DFT results

Calculations on L12 InPt$_{3}$ with PBE yield a density of states within about 0.2 eV of the Fermi energy of 0.778 states/eV per atom, an average band velocity magnitude at E$_{F}$ of 3.863 10⁵ m/s, a Hill-averaged shear modulus G$_{H}$ of 62.78 GPa, a Young's modulus (Voigt–Reuss–Hill average) of 170.1 GPa, an elastic constant C$_{11}$ of 252.4 GPa and an elastic constant C$_{12}$ of 166.2 GPa.

Calculations on ScYP$_{2}$O$_{8}$ (space group I$\bar{4}$m2) with PBE yield a V/N of 11.6 Å³ per atom.

Calculations on D022 titanium trialuminide with PBE yield a density of states within about 0.2 eV of the Fermi energy of 0.441 states/eV per atom and an average band velocity magnitude at E$_{F}$ of 4.597 10⁵ m/s.

Calculations on alpha-elemental tin (+2% uniaxial strain along [111]) with PBEsol yield a density of states within about 0.2 eV of the Fermi energy of 0.080 states/eV per atom, a total energy per atom referenced to zero strain of 2.410 meV/atom and a σ (uniaxial, tension positive) of 1.185 GPa.

When unstrained TiAl (phase not stated) is measured, the resistivity is 48.5 μΩ cm (fused sample). With PBEsol, we obtain for L10 titanium monoaluminide (+3% biaxial strain in the (001) plane, other dimensions held) a frequency of the lowest Γ-point optical mode (negative values denote imaginary frequencies) of 255.1 1/cm, a phonon-limited basal-plane resistivity at 300 K of 19.41 μΩ cm, a phonon-limited resistivity along the c axis at 300 K of 32.75 μΩ cm, an electron-phonon coupling constant λ of 0.441 and an electron mean free path at 300 K of 4.642 nm.

Calculations on zinc monoxide (space group F$\bar{4}$3m) (-2% uniaxial strain along [001]) with Tersoff (force field) yield a total energy per atom referenced to zero strain of 1.198 meV/atom and a σ (uniaxial, tension positive) of -1.415 GPa.

In the lab, CdS (F-43m) shows a volume of 24.81 Å³/atom (diffraction). Calculations on zinc-blende cadmium monosulfide (space group F$\bar{4}$3m) with PBE+D3(BJ) yield a V/N of 25.6 Å³ per atom.

Calculations on MoGeSi (space group I4mm) with PBE yield a ΔH$_{f}$ of -0.29 eV per atom.